DFT results

hexagonal rhenium diboride in P6_3/mmc was studied in r²SCAN, where its a equals 2.9027 Å and its unit-cell parameter c equals 7.460 Å. Measurements on it find a = 2.9, c = 7.478 Å (hexagonal, powder).
Within PBEsol, wurtzite AlN co-doped with Ca (16.7% of cation sites) and Zr (16.7% of cation sites) ((0001) film, biaxial strain ε = -2%, one quasi-random cation arrangement in an Al32Ca8Zr8N48 cell) (remark: not checked against measurements) is found to have a lattice constant a of 3.244 Å and a c lattice parameter of 5.248 Å.
halite-type ZnO with strontium replacing 16.7% of the host cations (σ = 0, single SQS configuration, Zn40Sr8O48) was studied in r²SCAN (remark: not checked against measurements), where its lattice constant a equals 4.492 Å.
Within HSE06, Ti-substituted wurtzite Al0.75Sc0.25N (cation-site fraction 18.8%) with compensating cation vacancies (cation-site fraction 6.25%) (σ = 0, single SQS configuration, Al24Sc12Ti9N48) (remark: not checked against measurements) is found to have a lattice constant a of 3.328 Å and a c lattice parameter of 4.710 Å.
planar-constrained hexagonal h-Al0.67Sc0.33N with 16.7% of the cations replaced by Ga (σ = 0, single SQS configuration, Al24Sc16Ga8N48) was studied in r²SCAN, where its lattice constant a equals 3.439 Å and its c lattice parameter equals 4.354 Å.
Within PBEsol, wurtzite AlN with Gd on 33.3% of the cation sites ((0001) film at -2% biaxial strain, one quasi-random Al32Gd16N48 cell) (remark: not checked against measurements) is found to have a lattice constant a of 3.287 Å and a c lattice parameter of 5.331 Å.
Within r²SCAN, Ca3Al2Ge2 in Immm (axes a < b < c) is found to have an a of 4.107 Å, a b of 4.568 Å and a unit-cell parameter c of 18.511 Å.
Within r2SCAN+rVV10, bulk NiAs-type WN (stress-free) (remark: not checked against measurements) is found to have a lattice constant a of 2.826 Å and a lattice constant c of 5.783 Å.
Within PBEsol, CrB-type tantalum monoboride (c < a < b setting) is found to have an a of 3.264 Å, a b of 8.647 Å and a unit-cell parameter c of 3.144 Å. Measurements on it find a = 3.279, b = 8.67, c = 3.155 Å (polycrystal, X-ray diffraction, on the paper's own axes).
Zn/Mo co-doped rocksalt GaN with 12.5% Zn and 4.17% Mo on the cation sites (σ = 0, single SQS configuration, Ga40Zn6Mo2N48) was studied in r2SCAN+rVV10 (remark: not checked against measurements), where its lattice constant a equals 4.240 Å.
Within r2SCAN+rVV10, polar orthorhombic (Pca21) HfO2 with Sc on 9.38% of the cation sites and P on 9.38% of the cation sites (σ = 0, single SQS configuration, Hf26Sc3P3O64) (remark: not checked against measurements) is found to have a lattice constant a of 5.263 Å, a lattice parameter b of 5.003 Å and a c lattice parameter of 5.055 Å.
anatase TiO2:Ge (7 Ge_Ti per 8 f.u.) (single quasirandom supercell with P-42m symmetry at zero stress, a ≤ b along the ideal anatase axes) was studied in r2SCAN+rVV10 (remark: not checked against measurements), where its a equals 3.708 Å, its b equals 3.708 Å, its unit cell parameter c equals 9.132 Å and its volume per formula unit equals 31.39 Å^3.
Within r²SCAN, polar orthorhombic (Pca21) ZrO2 with Gd on 12.5% of the cation sites and Nb on 12.5% of the cation sites (σ = 0, single SQS configuration, Zr24Gd4Nb4O64) (remark: not checked against measurements) is found to have a lattice constant a of 5.318 Å, a lattice parameter b of 5.101 Å and a c lattice parameter of 5.130 Å.
the 12-formula-unit anatase TiO2 cell containing 1 Pb_Ti and 1 oxygen vacancy (V_O) (minimum-energy configuration among those examined, symmetry P1, at zero applied stress, ideal anatase axes ordered a ≤ b) was studied in r2SCAN+rVV10 (remark: not checked against measurements; the anatase cell is partly reconstructed), where its a equals 3.486 Å, its b equals 3.724 Å, its unit cell parameter c equals 10.826 Å, its volume per formula unit equals 35.11 Å^3 and its max. cell-angle deviation from 90° equals 2.5 degrees.
perovskite SrTiO3 with 4 Ba for Sr in 8 formula units (one quasi-random cell, (001) film clamped to the lattice of SrRuO3, space group P42mc, pseudocubic axes a ≤ b) was studied in r2SCAN+rVV10 (remark: not checked against measurements; for one orientation of the dopants), where its a equals 3.910 Å, its b equals 3.910 Å, its unit cell parameter c equals 4.009 Å, its volume per formula unit equals 61.28 Å^3 and its average cation–anion–cation bond angle between linked octahedra equals 173.9 degrees.
Within r2SCAN+rVV10, wurtzite AlN co-doped with Mg (16.7% of cation sites) and Zr (16.7% of cation sites) ((0001) film, biaxial strain ε = -3%, one quasi-random cation arrangement in an Al32Mg8Zr8N48 cell) (remark: not checked against measurements) is found to have a lattice constant a of 3.146 Å and a c lattice parameter of 5.181 Å.
Within r²SCAN, wurtzite Al0.67Sc0.33N co-doped with Zn (8.33% of cation sites) and Ti (8.33% of cation sites) (σ = 0, single SQS configuration, Al24Sc16Ti4Zn4N48) (remark: not checked against measurements) is found to have a lattice constant a of 3.305 Å and a c lattice parameter of 4.995 Å.
Within LDA, polar orthorhombic (Pca21) ZrO2 with Ca on 3.12% of the cation sites and Mo on 3.12% of the cation sites (σ = 0, single SQS configuration, Zr30CaMoO64) (remark: not checked against measurements) is found to have a lattice constant a of 5.215 Å, a lattice parameter b of 5.018 Å and a c lattice parameter of 5.036 Å.
B1-phase GaN with Hf occupying 18.8% of the cation sites and 6.25% of the cation sites vacant for charge compensation (σ = 0, single SQS configuration, Ga36Hf9N48) was studied in r2SCAN+rVV10 (remark: not checked against measurements), where its lattice constant a equals 4.307 Å.
Within HSE06, wurtzite GaN co-doped with Mg (4.17% of cation sites) and Si (4.17% of cation sites) (σ = 0, single SQS configuration, Ga44Mg2Si2N48) (remark: not checked against measurements) is found to have a lattice constant a of 3.180 Å and a c lattice parameter of 5.168 Å.
Within LDA, wurtzite Al0.67Sc0.33N co-doped with Ca (2.08% of cation sites) and Hf (2.08% of cation sites) (σ = 0, single SQS configuration, Al30Sc16HfCaN48) (remark: not checked against measurements) is found to have a lattice constant a of 3.273 Å and a c lattice parameter of 4.915 Å.
wurtzite GaN co-doped with Mg (16.7% of cation sites) and Ti (16.7% of cation sites) (σ = 0, single SQS configuration, Ga32Mg8Ti8N48) was studied in PBEsol (remark: not checked against measurements), where its lattice constant a equals 3.233 Å and its c lattice parameter equals 5.184 Å.
aluminum was studied in r²SCAN, where its a equals 3.995 Å. Experiment gives it a = 4.04 Å (fcc, 298 K).
wurtzite AlN in which Zn replaces 4.17% of the cations and O replaces 4.17% of the anions (σ = 0, single SQS configuration, Al46Zn2N46O2) was studied in PBEsol (remark: not checked against measurements), where its lattice constant a equals 3.117 Å and its c lattice parameter equals 4.993 Å.